Calculated properties

According to HSE06, HfNa2Te3 (space group C2/m) has a lattice contribution to the thermal conductivity at room temperature, maximum over all directions (Boltzmann transport, HSE06) of 0.81 W/mK and a HSE06 isotope effect P = κ_pure/κ_nat − 1 on the lattice thermal conductivity at room temperature of 0.29 %.

According to r²SCAN+U, with HSE06's ε∞, magnesiochromite (Cr2MgO4) has an ε(0) of 8.7. Experimentally, Cr2MgO4 (Fd-3m) has a static permittivity of 10 (spinel).

According to r²SCAN, SnY2Te (space group R-3m) has a theoretical bandgap energy of 0.00 eV.

According to r²SCAN+U, Mo2Si4O23P4 (space group P-1) (remark: without scattering by spins) has a lattice thermal conductivity along the a axis at room temperature from the Boltzmann transport equation with r2SCAN+U of 2.92 W/mK, a r2SCAN+U phonon thermal conductivity in the b direction at room temperature from the Boltzmann transport equation of 1.30 W/mK, a phonon thermal conductivity in the c direction at room temperature from the BTE with r2SCAN+U force constants of 1.66 W/mK, a lattice thermal conductivity along the most conductive direction at room temperature (BTE, r2SCAN+U) of 2.93 W/mK and an average lattice thermal conductivity of the isotopically pure crystal at room temperature (BTE, r2SCAN+U) of 1.90 W/mK.

At the HSE06 level, Ca3SbN (space group Pm-3m) shows a mean atomic volume of 22.8 Å³ per atom. Experiment gives Ca3SbN (Pm-3m) a volume of 22.87 Å³/atom (diffraction).

According to r²SCAN, spinel Fe2CdO4 (space group Fd-3m) has a total magnetic moment per atom of 0.00 μB per atom.

According to r²SCAN, Hf4MgN5 (space group I4/m) has a mass density of 11.84 g cm⁻³, a formation energy ΔEcp relative to the most competing phases of 17 meV per atom, a cohesive energy Ec of 6.94 eV/atom and a D(EF) of 0.19 per eV per atom.

According to r²SCAN+rVV10, Al2ZnGeN4 (space group I-42m) has a maximum directional lattice thermal conductivity at room temperature from the Boltzmann transport equation with r2SCAN of 85.95 W/mK.

At the r²SCAN level, Al9Fe3Ca (space group C2/m) shows a shear elastic modulus of 76 GPa and an elastic modulus of 183 GPa.

According to Boltzmann equation in r²SCAN, triclinic CaSi2O5 has a relative coherence contribution to the lattice thermal conductivity at room temperature (BTE, r2SCAN) of 10.90 %, an anisotropy factor κ_lat(max)/κ_lat(min) at room temperature from the BTE with the r2SCAN meta-GGA of 2.10, a κ_lat along the lowest-conductivity axis (T = 300 K, r²SCAN) of 4.20 W/mK, an average phonon linewidth-to-frequency ratio at room temperature from the Boltzmann transport equation with r2SCAN of 1.31 % and a r2SCAN BTE lattice thermal conductivity at room temperature, averaged over x, y and z of 6.72 W/mK.

At the r²SCAN level, Mn2RbSe4 (space group P2/m) shows a mass density of 4.38 g cm⁻³, a formation energy ΔEcp relative to the most competing phases of 35 meV per atom, a cohesive energy Ec of 3.36 eV/atom and a D(EF) of 0.54 per eV per atom.

According to r²SCAN, from the Fermi surface, Na2LiAu4 (space group R-3m) has a mean free-carrier plasma frequency ωpl of 4.14 eV.

According to r²SCAN, CoTcZr2 (space group Fm-3m) has a total magnetic moment per atom of 0.00 μB per atom.

According to GW (G0W0@r²SCAN), thortveitite-type Cd2As2O7 (space group C2/m) (start: r²SCAN) has a theoretical bandgap energy of 4.47 eV.

At the derived from displacements and Berry phases for the dielectric response (r²SCAN+U) level, K3V3O8 (space group P-3m1) shows a lowest IR-active phonon frequency of 62 1/cm.

At the r²SCAN level, the ZnPt8(100) surface (space group I4/mmm) shows a workfunction of 5.19 eV.

At the r²SCAN level, the Bi2Ca(021) surface (space group Cmcm) shows a workfunction of 4.14 eV.

According to HSE06, In2S3 (space group Imm2) has a total magnetic moment per atom of 0.00 μB per atom.

According to TASK, ZnCu2SiSe4 (space group Pmn2_1) has a theoretical offset of the lowest direct gap above the band gap from the TASK meta-GGA of 0.00 eV.

According to r²SCAN, Al9Fe2 (space group P2_1/c) has a mass density of 3.58 g cm⁻³, a formation energy ΔEcp relative to the most competing phases of 35 meV per atom, a cohesive energy Ec of 3.93 eV/atom and a D(EF) of 0.30 per eV per atom.

At the r²SCAN level, Sn2Ti5 (space group R-3m) (ISPIN = 1) shows a mean atomic volume of 18.1 Å³ per atom.

At the Boltzmann equation in r²SCAN+U level, Cu2Mg(PO4)2 (space group P1) (remark: without scattering by spins) shows a ratio of maximum to minimum directional lattice thermal conductivity at room temperature from the Boltzmann transport equation with r2SCAN+U of 1.78, a smallest principal value of the lattice thermal conductivity tensor at room temperature from the Boltzmann transport equation with r²SCAN+U of 4.28 W/mK and an average κ_lat (r2SCAN+U, 300 K) of 6.17 W/mK.

According to HSE06, on the structure from r²SCAN+U, Al3VO6 (space group R3) has a clamped-ion dielectric permittivity ε(∞) of 3.54.

According to an independent-particle absorption spectrum (r²SCAN+rVV10, shifted to HSE06's gap), RhAgRb2Cl6 (space group P-3m1) has a theoretical offset of the absorption edge above Eg of 0.25 eV, a birefringence (λ = 589 nm) of 0.033 and a RI at 589 nm of 1.92.

According to r²SCAN, Ta3GaC2 (space group P63/mmc) has a ratio of the two largest principal plasma energies (smaller/larger) of 1, an α_sol (flat surface) of 42 %, a light transmittance τv of a layer of thickness 10 nm under daylight illumination of 10 %, a localised surface plasmon Q factor (−ε1/ε2) for 633 nm light of 0.00, a R at 633 nm of 60 % and a polarization contrast in reflectance at 633 nm of 2 points.

At the a photodiode's simulation (drift-diffusion, with HSE06's gap and AMSET on r²SCAN's bands) level, MgZnS2 (space group P-4m2) (remark: for evenly absorbed light, since the calculation absorbs none) shows a photodetector bandwidth of 1.92 GHz and a photocurrent density at saturation of 284.5 A/cm².

According to HSE06, GeSeS (space group I2_12_12_1) has a theoretical Eg (direct) of 3.06 eV, a mass density of 3.81 g cm⁻³ and a formation energy ΔEcp relative to the most competing phases of 31 meV per atom. Experiment gives GeSeS (β) a density of 3.6 g/cm³ (after shock compression).

At the r²SCAN level, the CuNi6Zr2(13-1) surface (space group C2/m) (ISPIN = 1) shows a specific surface energy of 2.35 J/m^2.

At the r²SCAN level, the KB6(100) surface (space group Pm-3m) shows a specific surface energy of 1.34 J/m^2.

According to G0W0@r²SCAN (with r²SCAN's spin-orbit coupling added), Hf2La2O7 pyrochlore has a theoretical min. direct gap (G0W0, incl. SOC) of 6.42 eV and a theoretical Eg,dir − Eg (G0W0+SOC) of 0.00 eV.

At the r²SCAN+rVV10 level, the Zn2CdMgSe4(110) surface (space group I-42m) shows a specific surface energy of 0.54 J/m^2.

According to r²SCAN, Mn5Al (space group Cmmm) has a ratio of the two largest principal plasma energies (smaller/larger) of 1, an α_sol (flat surface) of 43 %, a light transmittance τv of a layer of thickness 10 nm under daylight illumination of 25 %, a localised surface plasmon Q factor (−ε1/ε2) for 633 nm light of 0.02, a R at 633 nm of 54 % and a polarization contrast in reflectance at 633 nm of 0 points.